K2BaCu(NO2)6 (Fmmm): theory against experiment

Density
- measured: 2.871 g/cm³ (orthorhombic, single crystal, measured density)
- calculated, r2SCAN meta-GGA: 2.91 g/cm³
- calculated, r2SCAN+U: 2.9 g/cm³

Volume
- measured: 14.61 Å³/atom (diffraction)
- calculated, r2SCAN+U: 14.47 Å³/atom
- calculated, r2SCAN meta-GGA: 14.42 Å³/atom